defect chalcopyrite ZnGa2S4
functional: DFT-r2SCAN
a-axis lattice constant: 5.311 Å
cell parameter along the c axis: 10.399 Å
measured: a = 5.274, c = 10.44 Å (thiogallate)

L21 Ni2TaAl
functional: revPBE+D3
a-axis lattice constant: 5.898 Å
measured: a = 5.96 Å

rock-salt AgBr, with r2SCAN cell and atomic positions
functional: DFT-PBEsol
remark: on the structure from r²SCAN, of the electrons alone, at long wavelengths
n: 2.51
birefringence Δn: 0.000
measured: refractive index 2.25 (printed as n_e)

LuNi2B2C (space group I4/mmm)
functional: HSE06+D3
ΔH_f: -0.5 eV per atom

Co3Al2Si3O12 garnet
functional: r2SCAN+rVV10
a-axis lattice constant: 11.408 Å
measured: a = 11.46 Å (diffraction)

Ta4AlC3 (space group P63/mmc)
functional: r2SCANh
ΔH_f: -0.7 eV per atom

cubic RuSe2
functional: r2SCANh
a-axis lattice constant: 5.950 Å
measured: a = 5.942 Å (powder, 300 K, synchrotron X-ray diffraction)

Ga4SnSe7 (space group Pc), lattice parameters and atomic positions from r2SCAN+rVV10
functional: r2SCAN0
calculated E_gap: 3.5 eV
measured: band gap 2.55 eV (monoclinic, single crystal)

PbFCl-type BiOBr
functional: BLYP
remark: it relaxed far from the starting structure
calculated E_g (direct): 2.54 eV
measured: smallest direct gap 3.0 eV (293 K, optical absorption)

RbAuCl4 (space group C2/c)
functional: rVV10
ΔH_f: -1.1 eV per atom
measured: formation enthalpy -614 kJ/mol (isoperibol solution calorimetry)

Na2In2GeS6 (space group Cc)
functional: HSE06+D3
a-axis lattice constant: 12.124 Å
lattice parameter b: 7.581 Å
cell parameter along the c axis: 12.157 Å
angle β between lattice vectors a and c: 109.47 degrees
measured: a = 12.165, b = 7.821, c = 12.236 Å (single crystal, 293 K, single-crystal X-ray diffraction, on the paper's own axes)

Cs3Bi2Br9 (space group P-3m1)
functional: DFT-PBEsol
a-axis lattice constant: 7.912 Å
cell parameter along the c axis: 9.809 Å
measured: a = 7.985 Å (layered vacancy-ordered triple perovskite, powder XRD)

trirutile-type NiTa2O6
functional: LAK
a-axis lattice constant: 4.755 Å
cell parameter along the c axis: 9.187 Å
measured: a = 4.7, c = 9.1 Å (trirutile)

rock-salt CrN (space group Fm-3m)
functional: PBE+U
maximum Gamma-point phonon wavenumber with the LO-TO correction: 629 1/cm
LO(Γ) frequency: 629 1/cm

C15 SmRh2
functional: HSE06+D3
volume: 17 Å3/atom
measured: volume 17.61 Å³/atom (diffraction)

In6S7 (space group P21/m)
functional: rev-vdW-DF2
a-axis lattice constant: 9.160 Å
lattice parameter b: 3.914 Å
cell parameter along the c axis: 17.244 Å
angle β between lattice vectors a and c: 101.76 degrees
measured: a = 9.09, b = 3.887 Å (crystal structure determination, on the paper's own axes)